DFT results

With the RPA on the volume (on r2SCAN's orbitals), we obtain for VFe4Co (space group P4/mmm) an equilibrium volume V<sub>0</sub> within the random phase approximation (RPA) of 11.98 Å³/atom.

Calculations on SiCN<sub>2</sub> (space group Pmn2<sub>1</sub>) with DFT (r2SCAN) yield a magnetic moment of 0.00 μB/atom.

With r2SCAN+U, we obtain for NaCr<sub>2</sub>W<sub>2</sub>OF<sub>11</sub> (space group C2) a ρ<sub>calc</sub> of 5.15 g/cc and an energy relative to competing phases of 113 meV/atom.

Calculations on YZn<sub>2</sub>MoO<sub>6</sub> (space group P1) with DFT (r2SCAN) yield a ρ<sub>calc</sub> of 5.63 g/cc, an energy relative to competing phases of 73 meV/atom, a cohesive energy of 5.32 eV per atom and a N(E<sub>F</sub>) of 0.04 per eV per atom.

With DFT (r2SCAN), we obtain for ZnInHfN3 (space group R-3m) a V/N of 14.4 Å³/atom.

With DFT (r2SCAN), we obtain for SrIn<sub>2</sub>ZrN<sub>4</sub> (space group P3m1) a formation energy of -0.81 eV per atom.

Calculations on Zn<sub>2</sub>OSe (space group P3) with r2SCAN+rVV10 yield a ρ<sub>calc</sub> of 5.64 g/cc, an energy relative to competing phases of 75 meV/atom and a cohesive energy of 3.40 eV per atom.

With r2SCAN+rVV10, we obtain for GeTeS (space group P21/c) a formation energy of -0.20 eV per atom.

Calculations on Zn<sub>2</sub>MnSnO<sub>6</sub> (space group R-3m) with r2SCAN+U+rVV10 yield a formation energy of -1.61 eV per atom.

With DFT (r2SCAN), we obtain for Zr<sub>3</sub>NbMo<sub>4</sub>N<sub>8</sub> (space group Pm) a bulk elastic modulus of 302 GPa.

With DFT (r2SCAN), we obtain for AgScIr<sub>2</sub>O<sub>6</sub> (space group P-1) (remark: the magnetic order is undecided) a magnetic moment of 0.04 μB/atom.

With r2SCAN+rVV10, we obtain for Nd<sub>2</sub>Pd<sub>3</sub>Sb<sub>4</sub> (space group P2<sub>1</sub>/m) a formation energy of -0.90 eV per atom.

Calculations on Al<sub>2</sub>IrO<sub>5</sub> (space group C2/c) with DFT (r2SCAN) yield a formation energy of -2.33 eV per atom.

Calculations on Co<sub>2</sub>ZnSi (space group P-6m2) with DFT (r2SCAN) yield a formation energy of -0.11 eV per atom.

Calculations on Ta<sub>3</sub>Mo<sub>3</sub>C (space group P4mm) (treated as non-magnetic) with DFT (r2SCAN) yield a calculated E<sub>gap</sub> of 0.00 eV.

Calculations on TiCrB4 (space group R-3m) with DFT (r2SCAN) yield a V/N of 8.2 Å³/atom.

Calculations on Ti4CoIr (space group I41md) with DFT (r2SCAN) yield a calculated E<sub>gap</sub> of 0.00 eV.

With r2SCAN+rVV10, we obtain for Ni<sub>4</sub>AlPSe<sub>4</sub> (space group P3m1) a V/N of 16.5 Å³/atom.

Calculations on LaRh<sub>2</sub>Al<sub>5</sub> (space group Immm) with DFT (r2SCAN) yield a formation energy of -0.83 eV per atom.

With r2SCAN+rVV10, we obtain for the (11-1) surface of Cu(SCN)<sub>2</sub> (space group P-1) an E<sub>surf</sub> of 0.19 J m⁻².

Calculations on SrNiAg (space group I4/mmm) with DFT (r2SCAN) yield a magnetic moment of 0.00 μB/atom.

Calculations on BaNiAlSi<sub>2</sub> (space group R-3m) with DFT (r2SCAN) yield a formation energy of -0.46 eV per atom.

Calculations on Na4NbO5 (space group P-1) (start: HSE06) with spin-polarised G0W0 from HSE06 (with r2SCAN+U's spin-orbit coupling added) yield a conduction band edge spin splitting (HSE06+G0W0 with SOC) of 3.48 eV and an E(lowest empty d) − E<sub>CBM</sub> (G₀W₀/HSE06 + SOC) of 3.50 eV.

In experiments on Bi2O3 (monoclinic, P21/c), the formation enthalpy is -574 kJ/mol (298 K). With r2SCAN+rVV10, we obtain for bixbyite-type Bi<sub>2</sub>O<sub>3</sub> a formation energy of -1.23 eV per atom.

When V4Zn5 (I4/mmm) is measured, the volume is 14.22 Å³/atom (diffraction). Calculations on V<sub>4</sub>Zn<sub>5</sub> (space group I4/mmm) with the learned potential PET-OMATPES, at its own relaxed structure and not DFT's yield an equilibrium volume predicted by a machine-learned interatomic potential of 13.65 Å³/atom, an E<sub>f</sub> (MLIP energies, MLIP-relaxed geometries) of -0.087 eV per atom and a machine-learned force field energy above the hull of competing phases at MLFF-optimised geometries of 4 meV/atom.

Calculations on BeNiHfS4 (space group I4/mcm) with r2SCAN+rVV10 yield a ρ<sub>calc</sub> of 5.45 g/cc, an energy relative to competing phases of 281 meV/atom and a cohesive energy of 4.96 eV per atom.

With HSE06, on the structure from r2SCAN, we obtain for Mg<sub>2</sub>V<sub>3</sub>S<sub>5</sub> (space group C2/m) a high-frequency relative permittivity of 6.36.

With r2SCAN+rVV10, we obtain for IrZn<sub>2</sub>Sb (space group Pmn2<sub>1</sub>) a ρ<sub>calc</sub> of 10.67 g/cc, an energy relative to competing phases of 54 meV/atom, a cohesive energy of 3.70 eV per atom and a N(E<sub>F</sub>) of 0.22 per eV per atom.

With r2SCAN+U, we obtain for PbFe<sub>2</sub>TeO<sub>6</sub> (space group Cmc2<sub>1</sub>) a shear modulus G of 46 GPa and a Young's modulus E of 118 GPa.

With r2SCAN+rVV10, we obtain for Mn<sub>3</sub>ZrS<sub>5</sub> (space group P2/c) a V/N of 19.1 Å³/atom.

With r2SCAN+U, we obtain for NiPd<sub>2</sub>F<sub>6</sub> (space group Pbca) a V/N of 11.7 Å³/atom.

With r2SCAN+rVV10, we obtain for Sn<sub>2</sub>NbSiS<sub>6</sub> (space group P1) a V/N of 23.3 Å³/atom.